DFT results

| Crystal | Space group | System | Functional | Remark | Calculated energy band gap [eV] | experiment |
|---|---|---|---|---|---|---|
| monoclinic TaInO4 | - | -1% equibiaxial strain in (001) | r2SCAN | - | 4.27 | - |
| BiAg2ScS4 | P2/m | - | HSE06 | - | 1.63 | - |
| TiZrSr2O6 | P4/mmm | - | r2SCAN | - | 2.26 | - |
| K2TeCl4I2 | I4/mmm | - | HSE06 | - | 2.24 | - |
| AlGaBP3 | Imm2 | lattice fixed to that of InAlBP3 | BLYP | - | 1.23 | - |
| monoclinic NbInO4 | - | - | GLLB-SC | - | 5.80 | - |
| chalcopyrite AlAgSe2 | I-42d | +1% equibiaxial strain in (001) | HSE06 | - | 2.31 | unstrained AlAgSe2 (chalcopyrite, I-42d): band gap 2.55 eV |
| GePb8C3 | P3m1 | -0.5% biaxial strain in the (0001) plane | HSE06 | - | 0.00 | - |
| NiLi4N2 | Immm | - | optB86b-vdW | not the ground state | 0.00 | - |
| Fe4Pt3 | R3 | - | HSE06 | - | 0.00 | - |
| Na3SF | Pm-3m | - | WC | - | 2.43 | - |
| CuYTe2 | P-3m1 | - | HSE06 | - | 0.71 | band gap 0.6 eV (low-temperature trigonal, ceramic) |
| β1-AlCu3 | Fm-3m | +1% axial strain in the [111] direction | SCAN | - | 0.00 | - |
| V2SiP2S2 | P-6m2 | - | LAK | - | 0.00 | - |
| C3H3N7S3 | P-1 | at a pressure of 4.5 GPa | HSE06+D3 | - | 1.16 | - |
| PtCo4Fe | P6/mmm | sheared by +3% between the [0001] and [11-20] axes | HSE06 | - | 0.00 | - |